First-principles data

Calculations on a neutral Sn vacancy (site 1 of 2) in SnSi2Ge3 (P3m1) (36-atom cell) with GGA-PBE yield an average outward displacement of the defect's nearest neighbors of -0.566 Å and a greatest distance moved by any host atom of 0.655 Å. Calculations on a BaZnF4(110) slab (Cmc21, #36) (slab thickness = 4.0 Å) with PBE0@PBE yield a VBM depth below vacuum of 9.26 eV. Calculations on the (110) surface of RbCl (Pm-3m) (8.2 Å film) with LAK yield an E_vac − E_CBM of 0.80 eV. Measurements on RbCl (Fm-3m) find an electron affinity of 0.5 eV (film, photoelectric yield with synchrotron radiation). Calculations on K2NaCl3 (I4/mmm, #139) with GGA-PBE yield a cell volume per atom of 29.6 Å^3/atom. Calculations on NiCo2S4 (I41/amd) with GGA-PBEsol yield a density of states N(E) averaged over approximately EF ± 0.4 eV of 0.520 states/eV per atom. With GGA-PBEsol, we obtain for Pb2ZrTiO6 (P4mm) a cell volume per atom of 13.5 Å^3/atom. Calculations on a Zr2CN(11-20) slab (R-3m, #166) (slab thickness = 8.2 Å) with PET-OMat-S (machine-learned potential) yield a surface formation energy of 2.73 J/m^2. Calculations on a Cd substitutional on Lu (Cd_Lu) in LuF3 (P-3m1, #164) (+1.2% (0001) epitaxial strain, dopant fraction 1/9) with GGA-PBE (remark: doubtful) yield a ΔE_sub of 10.86 eV. Calculations on Cd substituting for Mg in SrMg2Sb2 (P-3m1) (1 in 12) with GGA-PBEsol yield a ΔE_sub of 0.61 eV. Calculations on a neutral O interstitial in rock-salt PbTe (Fm-3m) (32-atom cell) with PBE0 yield a computed widest gap in the density of states around EF of 1.834 eV and a computed energy of the lowest unoccupied state relative to the highest occupied state of 1.834 eV. As measured, undoped PbTe (Fm-3m) has a band gap of 0.31 eV (direct). With GGA-PBE, we obtain for TeSe8 (P1, #1) a density ρ of 4.663 g/cm^3, a ⟨dNN⟩ of 2.432 Å, a unit-cell edge length a of 6.810 Å, a cell parameter along the b axis of 6.817 Å, a lattice parameter c of 6.880 Å and a mean Te–neighbor distance (2 nearest neighbors) of 2.606 Å. Calculations on the neutral O interstitial (O_i) in half-Heusler TiPtSn (pure-element reservoirs, 24-atom supercell) with GGA-PBEsol (remark: doubtful: it includes the strain energy of another functional's geometry) yield an E_f of -0.78 eV. With LDA, we obtain for a neutral Ge vacancy (site 3 of 3) in Ge3BrI5 (P3m1) (36-atom cell) (remark: doubtful: the moment doesn't fit the electron count, so bands are partly filled on this k-mesh) a net spin magnetic moment per cell of 1.083 Bohr magnetons and a maximum atom-resolved spin moment of 0.130 Bohr magnetons. Calculations on the (100) surface of YNi2B2C (I4/mmm) (7.1 Å film) with GGA-PBE yield a ⟨dNN⟩ of 1.834 Å, a distance between the top and bottom atomic planes of the slab of 5.512 Å and a minimum distance between any two atoms of 1.456 Å. With HSE06@PBE, we obtain for the (100) surface of HgZn2S2Se (Imm2) (5.9 Å film) a VBM depth below vacuum of 6.41 eV. With MACE-MPA-0 (machine-learned potential), we obtain for a beta-CsCrCl3(010) slab (slab thickness = 14.2 Å) (remark: not the ground state) a surface formation energy of 0.15 J/m^2. Calculations on a m-ZrO2(001) slab (slab thickness = 10.4 Å) with GGA-PBE (remark: doubtful: it includes the strain energy of another functional's geometry) yield a surface formation energy of 1.21 J/m^2. In experiments on ZrO2 (monoclinic, P21/c), the mean surface energy is 1.9 J/m² (surface enthalpy, derived from calorimetric data). Calculations on a Zr2Ti2NbN5(010) slab (Immm, #71) (slab thickness = 6.6 Å) with GGA-PBEsol yield an electron work function of 2.65 eV. With LDA, we obtain for a freestanding sheet of ZrCl (R-3m, #166) (2 monolayers) (remark: doubtful) a density of states N(E) averaged over approximately EF ± 0.2 eV of 0.252 states/eV per atom. With GGA-PBEsol, we obtain for a (010)-oriented film of PdIn2 (thickness ≈ 7 Å, indexed as {100} in the underlying tetragonal cell, Au substituted for the outermost In) a ⟨dNN⟩ of 2.726 Å, a z_max − z_min of the atomic positions of 4.782 Å and a minimum distance d_min from a substitution site to any atom in the rest of the slab of 2.709 Å. Calculations on Janus SnSSe with PBE+D3(BJ) yield a computed VBM–CBM gap of 0.75 eV. Measurements on SnSSe (alloy, P-3m1) find a band gap of 1.59 eV (nanostructure, diffuse reflectance). With GGA-PBE, we obtain for a MnSbS2Br(010) slab (C2/m, #12) (slab thickness = 3.8 Å) an E_vac − E_CBM of 4.22 eV. With EAM (force field), we obtain for TaWMo2 (Cmm2, #35) a cell volume per atom of 16.2 Å^3/atom. Calculations on the neutral Na vacancy (V_Na) in NaAlI4 (Pnma, #62) (24-atom supercell) with BLYP+D3(BJ) (remark: doubtful: the moment doesn't fit the electron count, so bands are partly filled on this k-mesh) yield a net spin magnetic moment per cell of 0.743 Bohr magnetons and a maximum atom-resolved spin moment of 0.168 Bohr magnetons. With GGA-PBE, we obtain for AgGaO2 (P3m1, #156) (remark: doubtful) a density of states N(E) averaged over approximately EF ± 0.2 eV of 0.157 states/eV per atom. With MACE-MPA-0 (machine-learned potential), we obtain for In2GaAl3N6 (Cm, #8) a bulk modulus B of 159 GPa. Calculations on a Ga substitutional on Si (Ga_Si) (site 1 of 2) in ordered Hf0.5Ti0.5SiC2 (P3m1, #156) (1 out of 8) with GGA-PBEsol yield a unit-cell edge length a of 3.248 Å, a lattice parameter c of 10.88 Å, a ⟨d⟩ from the doped site to its 4 NNs of 2.065 Å and a change in cell volume per atom of 1.139 %. Calculations on an ordered InSe0.5S0.5(100) slab (Pmn21, #31) (slab thickness = 8.1 Å) with AM05 yield a VBM depth below vacuum of 5.39 eV. With SevenNet-l3i5 (machine-learned potential), we obtain for the neutral O vacancy (V_O) (site 2 of 2) in ordered Ga1.5Al0.5O3 (R3, #146) (pure-element reservoirs, 40-atom supercell) an E_f of 5.04 eV. Calculations on a Sn substitutional on Al (Sn_Al) in YAlO3 (R32, #155) (1 out of 8) with GGA-PBE yield a computed widest gap in the density of states around EF of 2.165 eV and a computed energy of the lowest unoccupied state relative to the highest occupied state of 0.163 eV. With GGA-PBE, we obtain for a Nb2WMo2(110) slab (C2/m, #12) (slab thickness = 8.5 Å) a density of states N(E) averaged over approximately EF ± 0.2 eV of 0.819 states/eV per atom. Calculations on a (001)-oriented film of IrO2 (roughly 10 angstroms thick) with HSE yield a computed VBM–CBM gap of 0.00 eV.